Crystal & Space group & Theory & Formation energy from the elements [eV/atom] & lab value \\
\hline
tetragonal CdMoTeO$_{6}$ (cadmium telluromolybdate) & P-42$_{1}$m & DFT-PBEsol & -1.55 & - \\
chalcopyrite TlCuSe$_{2}$ & - & DFT (LDA) & -0.20 & formation enthalpy = -0.254 eV per atom (at 298 K, by electromotive force measurements) \\
alpha-lithium metaborate & - & DFT-r2SCAN & -2.55 & formation enthalpy = -246.7 kcal/mol (298 K) \\
cubic PrB$_{6}$ (praseodymium hexaboride) & Pm-3m & BLYP & -0.48 & - \\